{"formula": "GaAl6PAs6", "sg": "Cm", "xc": "GFN1-xTB (tight binding)", "atomic volume [A^3/atom]": 21.9}
{"formula": "InGaS2", "sg": "R3m", "xc": "MACE-MPA-0+D3(BJ) (machine-learned potential)", "atomic volume [A^3/atom]": 24.3}
{"formula": "Cu3Al", "sg": "Pmmn", "case": "+0.5% biaxial strain in the (010) plane", "xc": "EAM (force field)", "atomic volume [A^3/atom]": 12.5}
{"formula": "MnCoSi", "sg": "P63/mmc", "experiment": "MnCoSi (Pnma): volume = 12.27 Å³/atom (diffraction)", "xc": "PET-OMat-S (machine-learned potential)", "atomic volume [A^3/atom]": 11.3}
{"formula": "CdZnO2", "sg": "Cm", "xc": "GGA-PBEsol", "atomic volume [A^3/atom]": 13.9}
{"formula": "η-AuSn4", "sg": "Ccce", "experiment": "AuSn4 (Aea2): volume = 24.84 Å³/atom (diffraction)", "xc": "PET-OMat-S (machine-learned potential)", "atomic volume [A^3/atom]": 26.4}
{"formula": "WNbCN", "sg": "Pm", "xc": "GGA-PBEsol", "atomic volume [A^3/atom]": 11.4}
{"formula": "manganese nickel nitride (Mn3NiN)", "sg": "P4/mmm", "case": "-0.5% [110] uniaxial strain", "experiment": "unstrained Mn3NiN (Pm-3m): volume = 11.74 Å³/atom (diffraction)", "xc": "PET-OMat-S (machine-learned potential)", "atomic volume [A^3/atom]": 11.1}
{"formula": "FePtPdNi", "sg": "Pmmm", "case": "-1% [010] uniaxial strain", "xc": "EAM (force field)", "atomic volume [A^3/atom]": 12.9}
{"formula": "Zn2In2O5", "sg": "P63/mmc", "case": "under biaxial strain of +1% in the (0001) plane", "xc": "MACE-MPA-0 (machine-learned potential)", "atomic volume [A^3/atom]": 13.7}
{"formula": "TiTaN2", "sg": "P3m1", "xc": "r²SCAN", "atomic volume [A^3/atom]": 12.6}
{"formula": "HfZrMnSi4", "sg": "Cmcm", "xc": "GGA-PBE", "atomic volume [A^3/atom]": 16.0}
{"formula": "In2PSb", "sg": "R-3m", "xc": "MACE-MPA-0 (machine-learned potential)", "atomic volume [A^3/atom]": 25.0}
{"formula": "W2Al", "sg": "P42/mnm", "xc": "GGA-PBE", "atomic volume [A^3/atom]": 15.4}
{"formula": "CuI", "sg": "P4/nmm", "case": "+1% uniaxial strain along [110]", "experiment": "unstrained CuI (F-43m): volume = 27.74 Å³/atom (diffraction)", "xc": "r2SCAN+rVV10", "atomic volume [A^3/atom]": 26.2}
{"formula": "cobalt (Co)", "sg": "Fm-3m", "experiment": "volume = 11.17 Å³/atom (diffraction)", "xc": "r²SCAN", "atomic volume [A^3/atom]": 10.9}
{"formula": "TiGe", "sg": "Fm-3m", "xc": "DFT-LDA", "atomic volume [A^3/atom]": 16.3}
{"formula": "ScAlN2", "sg": "R-3m", "xc": "PET-OMat-S (machine-learned potential)", "atomic volume [A^3/atom]": 10.0}
{"formula": "MoSn3S8", "sg": "Pm", "xc": "DFT-LDA", "atomic volume [A^3/atom]": 20.7}
{"formula": "ScHfH4", "sg": "R-3m", "xc": "PET-MAD-S 1.6 (machine-learned potential)", "atomic volume [A^3/atom]": 8.8}
{"formula": "Ta5Al2C3", "sg": "R-3m", "case": "pressurized to 4 GPa", "xc": "r²SCAN", "atomic volume [A^3/atom]": 13.4}
{"formula": "PtNi3Si4", "sg": "Pm", "case": "under biaxial strain of -0.5% in the (001) plane", "xc": "GGA-PBEsol", "atomic volume [A^3/atom]": 12.6}
{"formula": "LiAuTa2O6", "sg": "R3", "xc": "SevenNet-0+D3(BJ) (machine-learned potential)", "atomic volume [A^3/atom]": 11.7}
{"formula": "WTaSe2Te2", "sg": "P-6m2", "case": "+1.6% [1-100] uniaxial strain", "xc": "optB86b-vdW", "atomic volume [A^3/atom]": 23.8}